With PBE+D3(BJ), we obtain for Mg4H2O5 (P-3m1, no. 164) a calculated smallest direct gap of 4.435 eV.

Calculations on antifluorite Rb2Se (Fm-3m) (at 4 GPa) with HSE06@PBE yield a calculated smallest direct gap of 3.562 eV.

Calculations on K4PtNiH4 (P4/mmm, no. 123) with DFT-PBE (remark: doubtful: the gap is so narrow that the bands may be crossed or inverted) yield a calculated smallest direct gap of 0.059 eV.

Calculations on Li4PCl (R-3m) (+2% biaxial strain in the (0001) plane) with DFT (LDA) yield a calculated smallest direct gap of 0.594 eV.

Calculations on ZrSnHf2Si4O16 (Immm, no. 71) (-3.6% biaxial strain in the (001) plane) with HSE06@PBE yield a calculated smallest direct gap of 4.308 eV.

With PBE+U, we obtain for ordered PbSr0.5Ca0.5Ti2O6 (I4/mmm, no. 139) a calculated smallest direct gap of 2.405 eV.

Calculations on 4H-germanium carbide (P63mc, no. 186) (started as P63mc) with hybrid DFT (HSE06) yield a calculated smallest direct gap of 4.241 eV.

Calculations on NaCl-type potassium iodide (at 6 GPa) with HSE06@PBE yield a calculated smallest direct gap of 5.565 eV. Experimentally, KI (rocksalt, Fm-3m) at ambient pressure has a band gap of 6.0 eV.

With PBE0, we obtain for ordered Ga0.6Al0.4As0.2Sb0.8 (Imm2, no. 44) (+2.25% shear strain between [100] and [001]) a calculated smallest direct gap of 1.591 eV.

With HSE06@PBE, we obtain for ordered MgSi0.5Ge0.5N2 (Pc, no. 7) (+0.75% biaxial strain in the (010) plane) a calculated smallest direct gap of 4.966 eV.

Calculations on ScInSi2O7 (C2, no. 5) (at 12 GPa) with hybrid DFT (HSE06) yield a calculated smallest direct gap of 5.810 eV.

With HSE06@PBE, we obtain for BiCl (bismuth(I) chloride) (C2/m, no. 12) a calculated smallest direct gap of 0.959 eV.

Calculations on ordered Hf0.25Zr0.5Ti0.25O2 (Pm, no. 6) with DFT-PBEsol yield a calculated smallest direct gap of 3.047 eV.

Calculations on Ge8SSe7 (Pm) (+2.4% biaxial strain in the (001) plane, other dimensions held) with HSE06@PBE yield a calculated smallest direct gap of 1.598 eV.

Calculations on ZrO2 (P42/nmc) (+1% uniaxial strain along [001]) with GW (G0W0 from LDA) yield a calculated smallest direct gap of 5.881 eV. As measured, ZrO2 (tetragonal, P42/nmc) has a smallest direct gap of 5.87 eV (film, nanostructure, 5 nm layers in Al2O3 nanolaminate, Al2O3 absorption subtracted, optical transmission and reflection).

Calculations on HfZrO4 (Pc) (+0.5% uniaxial strain along [100]) with DFT-PBE yield a calculated smallest direct gap of 3.861 eV.

Calculations on LaSi2NbO8 (I-4m2, no. 119) with DFT-PBEsol yield a calculated smallest direct gap of 2.321 eV.

With B3LYP, we obtain for Sr2SnTiO6 (P4/mmm) (started as P4mm) a calculated smallest direct gap of 4.042 eV.

With LAK, we obtain for ScGaO3 (R32, no. 155) a calculated smallest direct gap of 4.941 eV.

Calculations on PbCdSe2 (P3m1, no. 156) with PBEsol0 yield a calculated smallest direct gap of 2.808 eV.

Calculations on B2Al2P3As (Amm2, no. 38) with DFT-PBE yield a calculated smallest direct gap of 0.535 eV.

With DFT-PBEsol, we obtain for Sc5InN6 (C2/m) (+0.5% biaxial strain in the (100) plane) a calculated smallest direct gap of 1.206 eV.

With HSEsol, we obtain for TiO2 (titania) (Fd-3m, no. 227) a calculated smallest direct gap of 4.844 eV. When TiO2 (anatase, I41/amd) is measured, the smallest direct gap is 3.98 eV (experiment quoted from earlier work).

With hybrid DFT (HSE06), we obtain for defect chalcopyrite CdAl2Te4 a calculated smallest direct gap of 2.682 eV.